{"formula": "lithium iridium telluride (LiIrTe2)", "sg": "P-3m1", "xc": "DFT-HSE06", "volume [Å³ per atom]": 21.7}
{"formula": "tungsten ruthenium silicide (WRu3Si4)", "sg": "R3", "xc": "DFT-PBEsol", "bulk modulus [GPa]": 236}
{"formula": "Sc2GaP", "sg": "Cmcm", "xc": "DFT-HSE06", "volume [Å³ per atom]": 19.5}
{"formula": "Mn3Ge", "sg": "I4/mmm", "case": "+0.5% biaxial strain in the (100) plane", "expt.": "unstrained Mn3Ge (D0_22, I4/mmm): saturation moment per atom = 0.23 μB (298 K, composition Mn3.4Ge)", "xc": "DFT (LDA)", "remark": "not the ground state", "magnetic moment [μB per atom]": 1.05}
{"formula": "barium indate", "sg": "Ima2", "expt.": "optical gap = 2.94 eV (at an unstated temperature, by diffuse reflectance spectroscopy, on a polycrystal)", "xc": "DFT-HSE06", "computed band gap [eV]": 2.19}
{"formula": "tungsten titanium molybdenum sulfide (WTiMo2S8)", "sg": "P-6m2", "xc": "rVV10", "formation energy [eV per atom]": -1.02}
{"formula": "ScZrRh6 intermetallic", "sg": "P4/mmm", "xc": "DFT-PBEsol", "density of states within about 0.2 eV of the Fermi level [states/eV per atom]": 0.948, "shear modulus (Hill average) [GPa]": 110.5, "Young's modulus (Hill average) [GPa]": 284.9, "elastic constant C11 [GPa]": 398.7, "elastic constant C12 [GPa]": 97.53, "elastic constant C13 [GPa]": 178.3}
{"formula": "Zr4Ge2CN", "sg": "P-3m1", "xc": "DFT-r2SCAN", "formation energy [eV per atom]": -1.11}
{"formula": "boron monoselenide", "sg": "R-3m", "xc": "rVV10", "lowest optical phonon at the zone centre (negative if imaginary) [cm⁻¹]": 126.8}
{"formula": "In2Al5As4Bi3", "sg": "R3m", "case": "same cell size and shape as In2Al5As4Sb3", "xc": "SCAN+rVV10", "computed band gap [eV]": 0.00}
{"formula": "Si5C2Ge2Sn", "sg": "R3m", "xc": "DFT-r2SCAN", "lattice constant a [Å]": 3.631, "lattice constant c [Å]": 46.09, "density [g/cm³]": 4.055, "mean distance to the nearest neighbour [Å]": 2.126}
{"formula": "Ba2SrTeO6", "sg": "R-3", "xc": "DFT-PBEsol", "volume [Å³ per atom]": 15.7}